Computed values

Calculations on ordered Cs$_{0.5}$K$_{1.5}$Se$_{0.5}$S$_{0.5}$ (space group No. 166) with G0W0 with the Bethe-Salpeter equation (from r2SCAN) (remark: estimated for the indirect exciton, with the direct one at 3.38 eV) yield a calculated optical gap by G0W0 and the Bethe-Salpeter equation of 3.24 eV.
With G0W0 with the Wannier-Mott model (from r2SCAN), we obtain for PbSrSeS (space group No. 123) (remark: with the binding by the Wannier-Mott model) a calculated optical gap by G0W0 and the Bethe-Salpeter equation of 1.56 eV and an energy of the lowest direct exciton by G0W0 and the Bethe-Salpeter equation of 1.56 eV.
With G0W0 with the Bethe-Salpeter equation (from r2SCAN), we obtain for smithsonite (zinc(II) carbonate) (remark: estimated for the indirect exciton, with the direct one at 6.13 eV) a calculated optical gap by G0W0 and the Bethe-Salpeter equation of 5.17 eV.
Calculations on Al$_{3}$BaLiN$_{4}$ (space group No. 84) with G0W0 with the Bethe-Salpeter equation (from r2SCAN) (remark: estimated for the indirect exciton, with the direct one at 3.85 eV) yield a calculated optical gap by G0W0 and the Bethe-Salpeter equation of 3.70 eV.
With G0W0 with the Wannier-Mott model (from r2SCAN), we obtain for ZrTmKSe$_{4}$ (space group No. 62) (remark: with the binding by the Wannier-Mott model; 4f levels left out) a calculated optical gap by G0W0 and the Bethe-Salpeter equation of 1.85 eV and an energy of the lowest direct exciton by G0W0 and the Bethe-Salpeter equation of 1.85 eV.
With G0W0 with the Bethe-Salpeter equation (from r2SCAN), we obtain for cubic BaF2 (space group Fm-3m) (remark: estimated for the indirect exciton, with the direct one at 9.27 eV) a calculated optical gap by G0W0 and the Bethe-Salpeter equation of 9.16 eV. Measurements on BaF2 (Fm-3m) find a band gap of 11.0 eV (cubic fluorite).
With G0W0 with the Wannier-Mott model (from r2SCAN), we obtain for Sn$_{3}$PbO$_{8}$ (space group No. 65) (remark: with the binding by the Wannier-Mott model) a calculated optical gap by G0W0 and the Bethe-Salpeter equation of 2.03 eV and an energy of the lowest direct exciton by G0W0 and the Bethe-Salpeter equation of 2.03 eV.
With G0W0 with the Wannier-Mott model (from r2SCAN), we obtain for Mg2Au3SbO6 (space group C2/m) (remark: estimated for the indirect exciton, with the direct one at 1.80 eV, and with the binding by the Wannier-Mott model) a calculated optical gap by G0W0 and the Bethe-Salpeter equation of 1.59 eV.
With G0W0 with the Bethe-Salpeter equation (from r2SCAN), we obtain for Na$_{2}$Ba$_{2}$O$_{6}$ (space group No. 12) a calculated optical gap by G0W0 and the Bethe-Salpeter equation of 4.38 eV, an energy of the lowest direct exciton by G0W0 and the Bethe-Salpeter equation of 4.38 eV and a calculated binding energy of the exciton that the optical gap counts of 1.26 eV.
Calculations on Pr2SiO4Te (space group Pbcm) with G0W0 with the Wannier-Mott model (from r2SCAN) (remark: with the binding by the Wannier-Mott model; 4f levels left out) yield a calculated optical gap by G0W0 and the Bethe-Salpeter equation of 3.51 eV and an energy of the lowest direct exciton by G0W0 and the Bethe-Salpeter equation of 3.51 eV.
With G0W0 with the Bethe-Salpeter equation (from r2SCAN), we obtain for NaTaO$_{3}$ (sodium metatantalate) (space group No. 148) a calculated optical gap by G0W0 and the Bethe-Salpeter equation of 5.65 eV, an energy of the lowest direct exciton by G0W0 and the Bethe-Salpeter equation of 5.69 eV and a calculated binding energy of the exciton that the optical gap counts of 1.50 eV. Experiment gives NaTaO3 (orthorhombic, Pnma) a band gap of 4.1 eV (direct).
With G0W0 with the Bethe-Salpeter equation (from r2SCAN), we obtain for MgZnO2 (space group P2/m) a calculated optical gap by G0W0 and the Bethe-Salpeter equation of 4.20 eV, an energy of the lowest direct exciton by G0W0 and the Bethe-Salpeter equation of 4.20 eV and a calculated binding energy of the exciton that the optical gap counts of 0.28 eV. Experimentally, MgZnO2 (alloy, P63mc) has a band gap of 4.5 eV (film).
With G0W0 with the Wannier-Mott model (from r2SCAN), we obtain for Ba2Sr4Hf3O10S2 (space group Cmce) (remark: with the binding by the Wannier-Mott model) a calculated optical gap by G0W0 and the Bethe-Salpeter equation of 4.70 eV and an energy of the lowest direct exciton by G0W0 and the Bethe-Salpeter equation of 4.70 eV.
With G0W0 with the Bethe-Salpeter equation (from r2SCAN), we obtain for Ta$_{2}$Ca$_{4}$O$_{9}$ (space group No. 165) a calculated optical gap by G0W0 and the Bethe-Salpeter equation of 5.70 eV, an energy of the lowest direct exciton by G0W0 and the Bethe-Salpeter equation of 5.70 eV and a calculated binding energy of the exciton that the optical gap counts of 1.34 eV.
Calculations on ordered Mg$_{0.75}$Zn$_{0.25}$O (space group No. 221) with G0W0 with the Bethe-Salpeter equation (from r2SCAN) (remark: estimated for the indirect exciton, with the direct one at 6.06 eV) yield a calculated optical gap by G0W0 and the Bethe-Salpeter equation of 4.79 eV.
With G0W0 with the Bethe-Salpeter equation (from r2SCAN), we obtain for H$_{8}$Si$_{9}$C$_{4}$O$_{15}$F$_{6}$ (space group No. 1) a calculated optical gap by G0W0 and the Bethe-Salpeter equation of 7.20 eV, an energy of the lowest direct exciton by G0W0 and the Bethe-Salpeter equation of 7.20 eV and a calculated binding energy of the exciton that the optical gap counts of 0.73 eV.
With G0W0 with the Bethe-Salpeter equation (from r2SCAN), we obtain for KNbO2 (space group P-6m2) (remark: estimated for the indirect exciton, with the direct one at 2.08 eV) a calculated optical gap by G0W0 and the Bethe-Salpeter equation of 1.68 eV.
With G0W0 with the Bethe-Salpeter equation (from r2SCAN), we obtain for KNaS4 (space group I-42d) (remark: estimated for the indirect exciton, with the direct one at 2.85 eV) a calculated optical gap by G0W0 and the Bethe-Salpeter equation of 2.77 eV.
Calculations on HfTmLiSe$_{4}$ (space group No. 91) with G0W0 with the Wannier-Mott model (from r2SCAN) (remark: with the binding by the Wannier-Mott model; 4f levels left out) yield a calculated optical gap by G0W0 and the Bethe-Salpeter equation of 2.49 eV and an energy of the lowest direct exciton by G0W0 and the Bethe-Salpeter equation of 2.49 eV.
With G0W0 with the Bethe-Salpeter equation (from r2SCAN), we obtain for WBeO$_{4}$N$_{2}$ (space group No. 186) a calculated optical gap by G0W0 and the Bethe-Salpeter equation of 5.58 eV, an energy of the lowest direct exciton by G0W0 and the Bethe-Salpeter equation of 5.61 eV and a calculated binding energy of the exciton that the optical gap counts of 2.29 eV.
With G0W0 with the Bethe-Salpeter equation (from r2SCAN), we obtain for Ba3AlO3NHF (space group Pnma) a calculated optical gap by G0W0 and the Bethe-Salpeter equation of 4.92 eV, an energy of the lowest direct exciton by G0W0 and the Bethe-Salpeter equation of 4.92 eV and a calculated binding energy of the exciton that the optical gap counts of 0.70 eV.
With G0W0 with the Bethe-Salpeter equation (from r2SCAN), we obtain for AlVSi7O18 (space group No. 1) a calculated optical gap by G0W0 and the Bethe-Salpeter equation of 4.31 eV and a calculated binding energy of the exciton that the optical gap counts of 2.44 eV.
With G0W0 with the Bethe-Salpeter equation (from r2SCAN), we obtain for Sr$_{2}$Si$_{3}$O$_{8}$ (space group No. 14) a calculated optical gap by G0W0 and the Bethe-Salpeter equation of 6.80 eV, an energy of the lowest direct exciton by G0W0 and the Bethe-Salpeter equation of 6.80 eV and a calculated binding energy of the exciton that the optical gap counts of 0.85 eV.
With G0W0 with the Bethe-Salpeter equation (from r2SCAN), we obtain for Ca$_{3}$SiO$_{5}$ (C3S) (space group No. 186) a calculated optical gap by G0W0 and the Bethe-Salpeter equation of 4.74 eV, an energy of the lowest direct exciton by G0W0 and the Bethe-Salpeter equation of 4.75 eV and a calculated binding energy of the exciton that the optical gap counts of 0.53 eV.